First-principles data

According to DFT (LDA), a two-dimensional crystal of thallium monoiodide (isotropic in-plane strain of +0.5%) (remark: without LO-TO splitting) has a highest zone-center phonon of 94 cm-1.
At the DFT (PBEsol) level, SnGe (P6₃mc, No. 186) shows an elastic Debye temperature of 258.9 K.
At the SCAN level, hafnium zirconate (Pc, No. 7) (+1.6% (001) biaxial strain, out-of-plane dimension fixed) shows a computed smallest direct gap of 4.574 eV.
According to SevenNet-l3i5 (machine-learned potential), MoSi2-type Hf2Cu (I4/mmm) (+0.8% biaxial strain in the (001) plane) (remark: without LO-TO splitting) has a highest zone-center phonon of 151 cm-1.
At the hybrid DFT (HSE06) level, a two-dimensional crystal of silver monobromide (in the AgI lattice) shows an electron affinity of 4.1 eV.
According to DFT (LDA), NaInSi₂O₆ clinopyroxene (remark: doubtful: it includes the strain energy of another functional's geometry) has a formation energy of -2.7 eV/atom.
At the DFT (LDA) level, LaScAl₂O₆ (P4/mmm, No. 123) shows a volume of 10 Å³/atom.
At the PET-OMat-S (machine-learned potential) level, Hf₃Ta₅N₈ (Pmm2, No. 25) (remark: without LO-TO splitting) shows a highest zone-center phonon of 655 cm-1.
At the DFT (PBEsol) level, CuCrHfSe4 (P2/m) (-2% uniaxial strain along [001]) shows a volume of 19 Å³/atom.
At the PBE+SOC level, a sheet of WMo3SSe7 (+2% biaxial strain in its plane) (remark: doubtful) shows an ionization potential of 5.4 eV.
According to DFT (PBE), τ-boride Ti₃Co₂₀B₆ has a formation energy of -0.3 eV/atom.
According to r2SCAN+D4, rock-salt LuSe (Fm-3m) has a density of states within about 0.2 eV of the Fermi level of 0.447 states/eV per atom and a mean Fermi velocity of 9.154 10⁵ m/s.
At the PBE+D3(BJ) level, CaMgPBr (R3m) shows a volume of 24 Å³/atom.
According to r2SCAN+D4, diarsenic tritelluride (C2/m, No. 12) has a bulk modulus of 25 GPa. In the lab, it shows a bulk modulus of 24 GPa (powder, high-pressure X-ray diffraction).
At the DFT (LDA) level, Ge₂Ga₂O₅ (P-3m1, No. 164) shows a hole mass (harmonic mean over directions) of 1.061 m_e.
According to DFT (PBE), SnSiO₄ (Pmn2₁, No. 31) ((001) in-plane biaxial strain of +1%) has a computed smallest direct gap of 1.639 eV.
At the DFT (PBE) level, Cu2ZnO4 (I41/amd) (+1% biaxial strain in the (110) plane) shows a strain normal to the (110) plane of -0.996 %.
At the PBE+U level, GdPd2Cd4 (P42/mnm) shows a magnetic moment of 1.0 μB/atom.
According to vdW-DF-cx, MgLu₂Ga (Fm-3m, No. 225) has a volume of 22 Å³/atom.
According to DFT (PBE), CdHg₂S₃ (P3m1, No. 156) has a volume of 27 Å³/atom.
According to DFT (PBE), SrCaNi₅Zn₅ (Cmm2, No. 35) (uniaxial ε_[100] = +3%, ε_⊥ = 0) has a mean distance to the nearest neighbour of 2.589 Å, a shortest distance from Zn to its first shell of neighbours of 2.471 Å and a longest distance from Zn to its first shell of neighbours of 2.740 Å.
According to PBE+D3(BJ), Mo₃ReS₈ (P-6m2, No. 187) has a density of states within about 0.4 eV of the Fermi level of 0.258 states/eV per atom, a shear modulus (Hill average) of 42.34 GPa, a Young's modulus (Hill average) of 101.6 GPa, an elastic constant C11 of 186.5 GPa, an elastic constant C12 of 35.07 GPa and an elastic constant C13 of 16.57 GPa.
According to MACE-MPA-0 (machine-learned potential), MgCN2 (R-3m) has a lowest optical phonon at the zone centre (negative if imaginary) of 224.4 cm⁻¹.
At the DFT (PBE) level, Sn₂SSe (P4/mmm, No. 123) ([100] axis strained uniaxially by +0.8%) shows a volume of 26 Å³/atom.